First-principles data

Pt₃Cu₄Zn (space group Immm, orthorhombic) by r²SCAN => B0 197 GPa
Sr₂BeO₃ (space group C2/c, monoclinic) by r²SCAN => B0 86 GPa
CrCoGe (space group P63/mmc) by r²SCAN => B0 164 GPa
ZrSnTe₄ (space group Cmc2₁, orthorhombic) by r²SCAN => B0 18 GPa
NiPdTe (space group Pnma) by r2SCAN+rVV10 => B0 137 GPa
TiSb2 (space group I4/mcm) by r²SCAN => B0 94 GPa [experiment: bulk modulus = 91 GPa (CuAl2-type, resonant ultrasound spectroscopy)]
Pd₃Se₈ (space group R3̄, rhombohedral) by r²SCAN => B0 62 GPa
Hf₄Co (space group Cmcm, orthorhombic) by r²SCAN => B0 117 GPa
Rh5InAl4 (space group P4/mmm) by r²SCAN => B0 201 GPa
La₃SbN₂ (space group Pmmn, orthorhombic) by r2SCAN+rVV10 => B0 74 GPa
Bi₂TiO₅ (space group Cmc2₁, orthorhombic) by r2SCAN+rVV10 => B0 54 GPa
barium tellurite (space group P2₁/m, monoclinic) by r2SCAN+rVV10 => B0 53 GPa
Sc4N3 (space group R-3m) by r²SCAN => B0 144 GPa
CrRu₃ (space group P6₃/mmc, hexagonal) by r²SCAN => B0 243 GPa
WSi (space group P4/nmm) by r²SCAN => B0 257 GPa
Ca₂InTaO₆ (space group R3, rhombohedral) by r²SCAN => B0 156 GPa